Simulation summary

- P (I4/mmm): HSE06+D3(BJ) mean atomic volume 14.4 Å³/atom; vs measured: P (Cmce): volume 19.03 Å³/atom (293 K, diffraction)
- Mo2CoGe (molybdenum cobalt germanide) (F-43m): LDA formation enthalpy 0.09 eV atom⁻¹
- Sn3SeTe2 (I4/mmm): WC (remark: without LO-TO splitting) maximum zone-center phonon frequency (no LO-TO splitting) 106 cm^-1
- PbSn2HgTe4 (Imma), Imma order with 46% unlike pairs: PET-OMat-S (machine-learned potential) energy relative to the P2/m ordering -0.001 meV per atom
- ScAg2O4 (I41/a), +0.75% uniaxial strain along [001]: PBEsol mean atomic volume 11.4 Å³/atom
- Rh2CoSn intermetallic (I4/mmm): MVS D(E) averaged from about 0.2 eV below to about 0.2 eV above EF 0.962 states/eV per atom, average band velocity magnitude at EF 2.728 10⁵ m/s, spin polarization near EF -68.40 %, largest on-site spin moment 2.090 Bohr magnetons
- TiTa7 intermetallic (P4/mmm), uniaxial strain ε = +1% along [001]: MS-PBEl D(E) averaged from about 0.2 eV below to about 0.2 eV above EF 1.545 states/eV per atom
- RbYIn2Br6 (rubidium yttrium indium bromide) (R3), biaxial ε∥ = +0.8%, (10-10) plane: SevenNet-l3i5 (machine-learned potential) mean atomic volume 42.8 Å³/atom
- AlHfTi2N4 (aluminum hafnium titanium nitride) (P2/m), lattice fixed to that of ScHfTi2N4: r2SCAN D(E) averaged from about 0.2 eV below to about 0.2 eV above EF 0.418 states/eV per atom
- C7H10O5 (P21): PET-OMAD-S+D3(BJ) (machine-learned potential) mean atomic volume 8.7 Å³/atom; vs measured: volume 8.64 Å³/atom (293 K, diffraction)
- CuCN (P6mm): HSE06+BSE EB of the lowest-lying direct exciton 0.586 eV, lowest bright exciton energy 2.770 eV, lowest photon energy hν with α ≥ 10 μm⁻¹ 2.595 eV, reflectance at 589 nm 18.05 %, optical constant n at 589 nm 2.477; vs measured: CuCN (orthorhombic, C2221): refractive index 1.73 (at 589 nm, least principal value)
- Tl2MnSnTe4 (thallium manganese tin telluride) (I-42m), biaxial ε∥ = -1%, (001) plane: PBEsol mean atomic volume 29.7 Å³/atom; vs measured: unstrained Tl2MnSnTe4 (I-42m): volume 31.72 Å³/atom (175 K, diffraction)
- CrCa2O3Br (P4/nmm): HSE06+D3(BJ) (remark: not the ground state) me* 1.90 m_0
- MgTi2O4 (magnesium titanium oxide) (Cmcm), biaxial ε∥ = +1.5%, (001) plane: GFN1-xTB (tight binding) D(E) averaged from about 0.4 eV below to about 0.4 eV above EF 1.002 states/eV per atom, energy difference ΔE with respect to the unstrained lattice 2.918 meV per atom, average in-plane stress (tensile positive) 3.393 GPa
- Cs2SeCl2Br4 (I4/mmm): r2SCAN0 calculated lowest direct bandgap 3.856 eV
- TiWCSi (R3m), +1.2% biaxial strain in the (0001) plane: PET-MAD-S 1.6 (machine-learned potential) mean atomic volume 13.1 Å³/atom
- PbSnO3 (lead tin oxide) (P4mm): r2SCAN (remark: doubtful) directional harmonic mean hole mass ⟨1/mh*⟩⁻¹ 1.671 m_0
- TaW4V4 intermetallic (I4/mmm): SevenNet-0 (machine-learned potential) mean atomic volume 15.2 Å³/atom
- ordered PdNiSi0.75Ge0.25 (I4mm): HSE06 D(E) averaged from about 0.4 eV below to about 0.4 eV above EF 0.120 states/eV per atom
- Co3Ni5 intermetallic (P4/mmm): PBEsol (remark: doubtful) MAE per atom (> 0 for easy axis) 0.040 meV per atom, Ku 0.618 MJ/m³
- IrYF6 (iridium yttrium fluoride) (R-3): mBEEF formation enthalpy -2.88 eV atom⁻¹
- Rb2AuRhF6 (Fm-3m): TASK (remark: doubtful) directional harmonic mean hole mass ⟨1/mh*⟩⁻¹ 4.286 m_0
- ScY2Ga2N5 (Imm2): vdW-DF-C09 mean atomic volume 14.6 Å³/atom
- Cd2EuSb2 (cadmium europium antimonide) (P-3m1): r2SCAN D(E) averaged from about 0.2 eV below to about 0.2 eV above EF 0.353 states/eV per atom, spin polarization near EF 93.43 %, largest on-site spin moment 6.570 Bohr magnetons